Computed values

OFR2 gives Ag2In2Se3S (Pm) (-1% uniaxial strain along [010]) a volume of 26.7 A^3/atom.
PBEsol gives Si3CSn2 (Imm2, no. 44) (-0.75% biaxial strain in the (100) plane) a volume of 20.3 A^3/atom.
PBEsol gives Ni2PdHfGe2 (P4mm, no. 99) (+3% biaxial strain in the (001) plane) a volume of 14.7 A^3/atom.
SevenNet-0 (machine-learned potential) gives ordered Pt3In0.5Al0.5 (P4/mmm, no. 123) a volume of 15.9 A^3/atom.
PBEsol gives ordered Hg0.5Zn0.5Se (I-42d, no. 122) a volume of 25.3 A^3/atom.
PET-OMAD-S (machine-learned potential) predicts that YNbO4 (yttrium niobate) (P2/c, no. 13) (at 2.5 GPa) has a volume of 11.8 A^3/atom. In the lab, YNbO4 (C2/c) at ambient pressure shows a volume of 12.22 Å³/atom (diffraction).
r²SCAN gives VHfB2 (Amm2, no. 38) a volume of 11.0 A^3/atom.
LAK gives GaAuNi2 (Fm-3m, no. 225) a volume of 13.7 A^3/atom.
r²SCAN gives rock-salt GaTe (Fm-3m) (-3% uniaxial strain along [111]) a volume of 24.9 A^3/atom. Experiment gives unstrained GaTe (C2/m) a volume of 29.94 Å³/atom (diffraction).
MACE-MPA-0 (machine-learned potential) gives ordered CdSe0.75Te0.25 (Cm, no. 8) a volume of 31.9 A^3/atom.
PBEsol+SOC gives TiSe (titanium monoselenide) (P-6m2, no. 187) a volume of 16.5 A^3/atom. Experimentally, TiSe (P63/mmc) has a volume of 17.06 Å³/atom (diffraction).
LDA predicts that GaInSe2Te (Cm, no. 8) has a volume of 27.0 A^3/atom.